First-principles data

GGA-PBEsol predicts that Ge2 Hf1 Ni1 (P2₁/m, #11) (remark: doubtful: the k-mesh, or the interpolation on it, may be too coarse) has a unit-cell edge length a of 3.579 Å and a lattice parameter b of 4.118 Å.
r²SCAN predicts that Cl substituting for Se in a sheet of PtTa2S4Se2 (1 in 10) has a unit-cell edge length a of 3.339 Å, a lattice parameter b of 18.47 Å, a geometric thickness (center to center of the outermost atoms) of 3.532 Å, an average of the 3 shortest interatomic distances from the doping site of 2.567 Å and a per-atom area change ΔA/A_0 of -0.002 %.
r²SCAN predicts that K1 La1 O6 Sn2 (P4/mmm, #123) has a unit-cell edge length a of 4.055 Å, a lattice parameter c of 8.167 Å, a density ρ of 6.324 g/cm^3, an average nearest-neighbor distance ⟨d_NN⟩ of 2.186 Å and an avg. distance from K to its 12 NNs of 2.997 Å.
r²SCAN gives Pb substituting for Al in Ni3ZnAl2 (P4/mmm) (1 in 8) a unit-cell edge length a of 2.881 Å, a lattice parameter c of 8.773 Å, an average of the 8 shortest interatomic distances from the doping site of 2.619 Å and a lattice volume change on a per-atom basis of 3.915 %.
r²SCAN predicts that zinc at the palladium position (Zn(Pd)) in Hf2 Pd1 Sb3 (P4̄m2, #115) (site fraction 1/4) has a unit-cell edge length a of 3.936 Å, a lattice parameter c of 8.570 Å, an average of the 8 shortest interatomic distances from the doping site of 2.894 Å and a lattice volume change on a per-atom basis of 0.009 %.
r²SCAN gives arsenic at the cobalt position (As(Co)) in cubic Laves phase NbCo₂ (site fraction 1/16) a unit-cell edge length a of 6.699 Å, an average of the 6 shortest interatomic distances from the doping site of 2.383 Å and a lattice volume change on a per-atom basis of 1.119 %.
GGA-PBEsol gives Co5 Pd3 (I4/mmm, #139) a unit-cell edge length a of 5.179 Å and a lattice parameter c of 7.266 Å.
HSE gives Ag2 Ca1 Ge1 S4 (I222, #23) a unit-cell edge length a of 6.813 Å, a lattice parameter b of 7.139 Å, a lattice parameter c of 7.358 Å, a density ρ of 4.238 g/cm^3, an average nearest-neighbor distance ⟨d_NN⟩ of 2.369 Å and a smallest interatomic separation of 2.220 Å.
r²SCAN predicts that magnesium at the zinc position (Mg(Zn)) in Ag4 Zn1 (C2/m, #12) (site fraction 1/7) has a unit-cell edge length a of 4.874 Å, a lattice parameter b of 14.69 Å, a lattice parameter c of 2.916 Å, an average of the 12 shortest interatomic distances from the doping site of 2.881 Å and a lattice volume change on a per-atom basis of 0.696 %.
r²SCAN predicts that niobium at the vanadium position (Nb(V)) in Pt6 Ta1 V1 (P4/mmm, #123) (site fraction 1/4) has a unit-cell edge length a of 3.954 Å, a lattice parameter c of 7.895 Å, an average of the 12 shortest interatomic distances from the doping site of 2.792 Å and a lattice volume change on a per-atom basis of 0.645 %.
r²SCAN predicts that scandium at the lanthanum position (Sc(La)) in La1 O6 Sr2 Ta1 (P2₁/c, #14) (site fraction 1/4) has a unit-cell edge length a of 5.856 Å, a lattice parameter b of 5.966 Å, a lattice parameter c of 10.16 Å, an average of the 6 shortest interatomic distances from the doping site of 2.164 Å and a lattice volume change on a per-atom basis of -3.280 %.
r²SCAN predicts that Cr substituting for V in VP2O7 (P21) (1 in 4) has a unit-cell edge length a of 4.788 Å, a lattice parameter b of 7.863 Å, a lattice parameter c of 6.951 Å, an average of the 6 shortest interatomic distances from the doping site of 1.952 Å and a lattice volume change on a per-atom basis of 0.124 %.
r²SCAN gives Mo3 N5 Nb2 (P6̄m2, #187) a unit-cell edge length a of 2.905 Å and a lattice parameter c of 14.21 Å.
r²SCAN predicts that Au1 Co15 Fe4 Ti4 (R3m, #160) (remark: doubtful) has a unit-cell edge length a of 9.338 Å and a lattice parameter c of 11.77 Å.
r²SCAN gives zirconium at the barium position (Zr(Ba)) (site 2 of 2) in Ba3 Cu4 P4 (P3̄m1, #164) (site fraction 1/9) a unit-cell edge length a of 4.170 Å, a lattice parameter c of 15.97 Å, an average of the 12 shortest interatomic distances from the doping site of 3.057 Å and a lattice volume change on a per-atom basis of -0.209 %.
r²SCAN predicts that N substituting for As (6-fold site) in WAs2 (C2/m) (1 in 24) has a unit-cell edge length a of 9.088 Å, a lattice parameter b of 3.329 Å, a lattice parameter c of 7.728 Å, an average of the 6 shortest interatomic distances from the doping site of 2.526 Å and a lattice volume change on a per-atom basis of -0.474 %.
r²SCAN gives lead at the indium position (Pb(In)) (site 2 of 4) in In5 Rh1 (Pmma, #51) (site fraction 1/20) a unit-cell edge length a of 8.841 Å, a lattice parameter b of 4.206 Å, a lattice parameter c of 7.378 Å, an average nearest-neighbor distance at the doped site of 2.766 Å and a lattice volume change on a per-atom basis of 0.804 %.
r²SCAN predicts that Cu7 Pd3 (C2/m, #12) has a unit-cell edge length a of 13.30 Å, a lattice parameter b of 3.739 Å, a lattice parameter c of 5.197 Å, a density ρ of 10.09 g/cm^3, an average nearest-neighbor distance ⟨d_NN⟩ of 2.559 Å and a conventional-cell β of 103.3 °.
When Ag2ZnSnS4 (I-42m) is measured, a = 5.786, c = 10.829 Å (pirquitasite, stannite type). r²SCAN gives stannite silver zinc tin sulfide a unit-cell edge length a of 5.484 Å and a lattice parameter c of 12.18 Å.
r²SCAN gives lutetium at the calcium position (Lu(Ca)) in Ca1 Cd1 H1 P1 (P6₃mc, #186) (site fraction 1/8) a unit-cell edge length a of 4.230 Å, a lattice parameter c of 9.643 Å, an average of the 3 shortest interatomic distances from the doping site of 2.300 Å and a lattice volume change on a per-atom basis of -1.794 %.
r²SCAN gives Co5 Pd1 Pt2 (I4/mmm, #139) a unit-cell edge length a of 5.340 Å and a lattice parameter c of 7.207 Å.
r²SCAN gives indium at the zinc position (In(Zn)) in Ge2 La1 Pd1 Zn1 (I4̄m2, #119) (site fraction 1/5) a unit-cell edge length a of 4.286 Å, a lattice parameter c of 10.71 Å, an average of the 4 shortest interatomic distances from the doping site of 2.692 Å and a lattice volume change on a per-atom basis of 1.700 %.
Experiment gives B4 Ta3 (Immm) a = 3.133 Å (on the paper's own axes). r²SCAN predicts that B4 Ta3 (Immm, #71) has a unit-cell edge length a of 3.135 Å, a lattice parameter b of 3.285 Å and a lattice parameter c of 14.01 Å.
r²SCAN gives Pd substituting for Ir in IrRhZnGa (F-43m) (25% Pd) a unit-cell edge length a of 6.004 Å, an average of the 8 shortest interatomic distances from the doping site of 2.616 Å and a lattice volume change on a per-atom basis of 0.337 %.
HSE gives Fr4 Hg1 P2 (C2/m, #12) a unit-cell edge length a of 11.00 Å, a lattice parameter b of 6.351 Å, a lattice parameter c of 10.25 Å, a density ρ of 5.733 g/cm^3, an average nearest-neighbor distance ⟨d_NN⟩ of 3.130 Å and a mean nearest-neighbour distance of P of 2.401 Å.
r²SCAN predicts that arsenic at the tellurium position (As(Te)) in Se2 Te1 Zn3 (Cc, #9) (16.7% As substitution) has a unit-cell edge length a of 7.107 Å, a lattice parameter b of 12.26 Å, a lattice parameter c of 7.086 Å, an average of the 4 shortest interatomic distances from the doping site of 2.400 Å and a lattice volume change on a per-atom basis of -1.444 %.
HSE predicts that Mg5 Sr1 Te6 (C2/m, #12) has a unit-cell edge length a of 7.428 Å, a lattice parameter b of 12.89 Å, a lattice parameter c of 7.420 Å, a density ρ of 4.834 g/cm^3, an average nearest-neighbor distance ⟨d_NN⟩ of 2.923 Å and a conventional-cell β of 109.5 °.
r²SCAN gives C2 N2 Nb1 Ti3 (R3m, #160) a unit-cell edge length a of 3.059 Å and a lattice parameter c of 29.97 Å.
r²SCAN predicts that lithium at the silver position (Li(Ag)) in Ag1 Ti2 (I4/mmm, #139) (site fraction 1/9) has a unit-cell edge length a of 2.914 Å, a lattice parameter c of 12.03 Å, an average of the 12 shortest interatomic distances from the doping site of 2.913 Å and a lattice volume change on a per-atom basis of -0.257 %.
r²SCAN predicts that Ba2 O7 Si2 Zn1 (C2/c, #15) has a unit-cell edge length a of 8.439 Å, a lattice parameter b of 10.74 Å, a lattice parameter c of 8.448 Å and a conventional-cell β of 111.1 °.
r²SCAN predicts that calcium at the strontium position (Ca(Sr)) in O6 Sb1 Sc1 Sr2 (I4/m, #87) (site fraction 1/8) has a unit-cell edge length a of 5.646 Å, a lattice parameter c of 8.116 Å, an average of the 12 shortest interatomic distances from the doping site of 2.824 Å and a lattice volume change on a per-atom basis of -0.687 %.
HSE gives Hf1 La2 O5 (Cmcm, #63) a unit-cell edge length a of 4.194 Å, a lattice parameter b of 11.97 Å and a lattice parameter c of 11.15 Å.